trigonal CrGeTe₂ (P3̄m1) / PET-OMat-S (machine-learned potential) / ΔHf -0.02 eV/atom
tetragonal hafnium titanate (I4̄m2) / r2SCAN+rVV10 (remark: doubtful: it includes the strain energy of another functional's geometry) / ΔHf -3.64 eV/atom [experimental value: HfTiO4 (orthorhombic alpha-PbO2 type, disordered, Pbcn): formation enthalpy -2034 kJ/mol, or -3.513 eV/atom (powder, 298 K, oxide-melt solution calorimetry with tabulated oxide enthalpies)]
YScAlInN4 (Pmm2) / DFT (LDA) / ΔHf -1.30 eV/atom
Zr₂TiSnS₅Se₃, atomically thin sheet / PBE+SOC (remark: doubtful: it includes the strain energy of another functional's geometry) / ΔHf -1.13 eV/atom
RuCoNi3Al5 (Amm2) / PET-OMat-S (machine-learned potential) / ΔHf -0.65 eV/atom
monoclinic NbWSe₄ (Cm) / PET-OMAD-S (machine-learned potential) (remark: doubtful: it includes the strain energy of another functional's geometry) / ΔHf -0.75 eV/atom
monoclinic Ti₂W₃ (C2/m) / PET-OMAD-S (machine-learned potential) / ΔHf -0.05 eV/atom
rhombohedral copper chromium diselenide (R3m) / vdW-DF2 (remark: doubtful: it includes the strain energy of another functional's geometry) / ΔHf -0.25 eV/atom
tetragonal Mg₃F₂Br₄ (I4/mmm) / SCAN (remark: doubtful: it includes the strain energy of another functional's geometry) / ΔHf -2.32 eV/atom
Pt4NiPd3Si8 (Pm) / RPBE / ΔHf -0.54 eV/atom
InAuPdSn (P3m1) / PET-MAD-S 1.6 (machine-learned potential) / ΔHf -0.36 eV/atom
Al12AgAu3 (Im-3m) / MACE-MPA-0 (machine-learned potential) / ΔHf -0.09 eV/atom